First-principles data

crystal	space group	case	theory	remark	result	measured
AsBi2NNi6	No. 225	-	MACE-MPA-0 (machine-learned potential)	without LO-TO splitting	top zone-centre optical mode 555 cm-1	-
Pb2CuWO6	C2/m	-	PBEsol	-	magnetic moment 0.10 μB/atom	-
RhCo3Ni2Cu6	I4/mmm	-	PBEsol	-	transverse wave speed cT in a polycrystalline solid 2.663 km/s; elastic-constant Debye temperature TD 398.2 K	-
BaPb3Rh	No. 107	-	LDA	-	average volume per atom 27.6 Å³ per atom	-
MnO8Zr3	No. 166	in the MnRh3O8 lattice	r²SCAN+rVV10	-	threshold energy for strong absorption (10 per micrometer) 3.361 eV; reflectance R at λ = 589 nm 17.71 %; n(589 nm) 2.453; extinction coefficient at 589 nm 0.000; n(193 nm) 2.022; extinction coefficient at 193 nm 1.116	-
Ir2NbO8V	No. 35	-	r²SCAN	-	ΔHf -1.91 eV atom⁻¹	-
AsGaInP	No. 25	-0.8% (001) biaxial strain	PBEsol	-	orientationally averaged effective hole mass (harmonic average) 0.071 m₀; energy relative to the unstrained structure 1.022 meV atom⁻¹; half-trace of the in-plane stress tensor (compression negative) -0.816 GPa	-
Fe3Pt4Si	No. 139	-	PBEsol+DMFT	-	largest paramagnetic-state d-shell local moment at long times 2.604 μ_B; maximum short-time (τ = 0) d-shell moment 2.819 μ_B	-
Ge2N4Si	No. 122	[001] axis strained uniaxially by +1%	PBEsol	-	threshold energy for strong absorption (10 per micrometer) 4.287 eV; reflectance R at λ = 589 nm 17.50 %; n(589 nm) 2.438; extinction coefficient at 589 nm 0.000; n(193 nm) 2.819; extinction coefficient at 193 nm 1.090	-
VGe2	I4/mmm	-	r²SCAN+SOC	-	density of electronic states g(E) within roughly 0.2 eV on either side of the Fermi level 0.409 states/eV per atom; mean magnitude of the group velocity on the Fermi surface 5.144 10⁵ m/s	-
OTi6	No. 163	+1% (0001) biaxial strain	PBEsol+DMFT	-	largest paramagnetic-state d-shell local moment at long times 0.100 μ_B; maximum short-time (τ = 0) d-shell moment 1.652 μ_B; quasiparticle mass renormalization 1.238	-
alpha-Zr	No. 194	-	PBEsol	-	average volume per atom 22.5 Å³ per atom	volume = 23.28 Å³/atom (diffraction)